Calculated properties

Re2OsGeAs6 [I4/mmm], (211) surface
functional: r²SCAN+rVV10
work function φ: 4.86 eV

Cd(OH)Cl [P-3m1]
functional: HSE06+D3
atomic volume: 15.0 Å³ per atom
observed: Cd(OH)Cl (P63mc): volume = 14.87 Å³/atom (diffraction)

SrYPd6B [F-43m, cubic]
functional: r²SCAN
bulk modulus B_0: 130 GPa

MoGaB [Cmcm, orthorhombic]
functional: r²SCAN
atomic volume: 11.6 Å³ per atom

(101)-oriented Ti4InAlN2 surface [Pmmn, orthorhombic]
functional: r²SCAN
work function φ: 3.91 eV

(001)-oriented CuGa3As2Te2 surface [P-4m2, tetragonal]
functional: r²SCAN+rVV10
specific surface energy: 0.56 J/m²

FeCoSi2 [P2_1, monoclinic]
functional: r²SCAN
bulk modulus B_0: 233 GPa

Ta3InC2S2 [P6_3/mmc, hexagonal]
functional: r²SCAN
calculated band gap E_g: 0.00 eV

BiGaO3 [R-3, rhombohedral]
functional: vdW-DF3-opt2
formation energy from the elements: -1.60 eV/atom

Y2Si3O9 [P6_3/mcm, hexagonal]
functional: HSE06
calculated band gap E_g: 6.36 eV

Cs2Sc3O2N2 [P-3m1, trigonal]
functional: r²SCAN+rVV10
G: 11 GPa
Young's modulus (Y): 27 GPa

Cd4Te2SeS [R3m, rhombohedral]
functional: the study of doping limits (r²SCAN+rVV10, against HSE06's band edges)
lowest Fermi level attainable by p-type doping, referenced to the VBM: -0.36 eV
n-type doping limit (E_CBM − E_F): -0.73 eV

Ca2Rh6B [Fm-3m], (111) surface
functional: PBEsol
specific surface energy: 1.69 J/m²

K2HF [R-3m]
functional: HSE06
calculated minimum direct band gap: 5.66 eV

Ti2AlGeSi2 [Amm2], (113) surface
functional: r²SCAN
specific surface energy: 1.60 J/m²

Ir2In3 [P-3m1, trigonal]
functional: r²SCAN+rVV10
G: 56 GPa
Young's modulus (Y): 149 GPa

Mg15BeSn15SiP32 [P-4, tetragonal]
functional: r²SCANh
atomic volume: 24.2 Å³ per atom

BiOS [I4/mmm, tetragonal]
functional: r²SCAN+rVV10
atomic volume: 18.6 Å³ per atom

chalcopyrite AuInTe2
functional: r²SCAN+rVV10, for its lowest face
surface energy γ: 0.32 J/m²
surface ionization energy: 4.99 eV

Co14Ni [P42/mnm]
functional: r²SCAN
largest atom-resolved magnetic moment: 2.04 μB
saturation magnetic polarisation J_s: 1.91 T
absolute spin polarisation at the Fermi level: 77 %
energy change from FM to the most stable non-FM ordering: 126 meV per magnetic atom

TaNb2N3 [P-62m]
functional: r²SCAN
G: 183 GPa
Young's modulus (Y): 457 GPa

CaTbTl2 [P4/mmm, tetragonal]
functional: r²SCAN
atomic volume: 27.7 Å³ per atom

CsPd2Te3 [R-3m, rhombohedral]
functional: HSE06
calculated band gap E_g: 0.65 eV

Li8MgNi [P4mm], (001) surface
functional: RPBE
E_ads of N2 (RPBE): -0.11 eV

LaReB4 [Pbam]
functional: r²SCAN+rVV10
G: 178 GPa
Young's modulus (Y): 418 GPa

Nd2SmTaN4 [C2/c, monoclinic]
functional: PBEsol
remark: 4f moments left out
magnetic moment: 0.00 μB/atom

(111)-oriented Ti2Ge3Si surface [C222_1, orthorhombic]
functional: r²SCAN
specific surface energy: 1.45 J/m²

Te4S5 [C2]
functional: r²SCAN+rVV10
formation energy from the elements: 0.03 eV/atom

Ti4Nb2S9 [P-3m1], (0001) surface
functional: r²SCAN+rVV10
work function φ: 6.09 eV

ZnBeSe2 [Pmc21]
functional: r²SCAN+rVV10
calculated band gap E_g: 2.99 eV

Co3Pt [P2_1/m, monoclinic]
functional: r²SCAN
calculated band gap E_g: 0.00 eV

Zn2PSe2S [C2/m]
functional: HSE06
calculated band gap E_g: 1.43 eV